PBE predicts that the (001) surface plane of molybdenum cobalt boride (MoCo2B4) (Immm) (18.6 Å thick) has an E_surf of 2.33 J/m^2.
r²SCAN+rVV10 predicts that a 2D form of 3R-molybdenum(IV) telluride (R3m) (3-layer) (remark: doubtful) has an electron affinity of 4.04 eV. Experimentally, MoTe2 (P63/mmc) has an electron affinity of 4.14 eV (film, 5.6 nm, UPS valence edge combined with the Tauc gap).
PBEsol gives spodumene (LiAlSi2O6) a crystallographic density D_x of 3.149 g/cm^3, an average nearest-neighbor distance ⟨d_NN⟩ of 1.688 Å, a lattice parameter a of 9.533 Å, a lattice parameter b of 8.394 Å, a c-axis lattice parameter of 5.235 Å and a β angle of the conventional unit cell of 110.4 °. Experimentally, it has a density of 3.18 g/cm³ (spodumene, natural gem) and a = 9.465, b = 8.393, c = 5.219 Å (single crystal, single-crystal XRD at ambient pressure, on the paper's own axes).
PBEsol predicts that Nb substituting for Zr in HfSnZr2O6S2 (Fmm2) (1 in 4) (remark: doubtful) has a substitution energy of 2.69 eV.
SCAN gives a cadmium-for-indium substitution in scandium indium aluminum nitride (ScIn2AlN4) (P-42m) (25% Cd doping) a total spin magnetic moment of the cell of 1 μ_B and a maximum local spin moment of 0.178 μ_B.
PBEsol gives the (11-20) surface plane of indium aluminum oxide (InAlO3) (R3m) (9.7 Å thick) a valence band maximum below the vacuum level of 5.76 eV.
revPBE+D3(BJ) predicts that the hexagonal cadmium(II) sulfide(10-10) surface (7.1 Å thick) has an electron affinity of 3.99 eV. In the lab, CdS (P63mc) shows an electron affinity of 4.8 eV (single crystal, photoemission).
PBEsol gives the (110) surface of NbRu2Al (Fm-3m) (4.4 Å film) a work function Φ of 4.70 eV.
PBE gives the (100) surface of GeSiO4 (Cmmm) (6.1 Å film) an electron affinity of 5.05 eV.
r²SCAN+rVV10 predicts that Bi2V2O7Cl (P1) (close dopant pair) (remark: doubtful: it includes the strain energy of another functional's geometry) has an energy of the pair relative to the two isolated defects of -0.228 eV.
PBE predicts that a neutral W-on-Al antisite in WAl12 (Im-3) (26-atom cell, Al-rich) has a formation energy of 2.00 eV.
rev-vdW-DF2 predicts that GeBiSbTe4 (Cm) has an E_f of -0.15 eV per atom.
SevenNet-0 (machine-learned potential) predicts that ScCoSn (Fmmm) (remark: doubtful: it relaxed to a cell whose proportions differ from the given one's by over 8%) has an E_f of -0.37 eV per atom.
PBEsol predicts that the Mg2SnSiN4(100) surface (I-4) (11.8 Å thick) has a calculated minimum direct band gap of 0.202 eV.
HSE06+D3(BJ) gives the (010) surface of In3Al2As4Sb (Cm) (8.5 Å film) an electron affinity of 3.76 eV.
RPBE predicts that the (0001) surface of hexagonal Na3Sb (P63/mmc) (14.2 Å film) has a valence band maximum below the vacuum level of 2.74 eV. Experiment gives Na3Sb (P63/mmc) an ionisation energy of 3.1 eV (film, effective photoemission threshold of photocathode).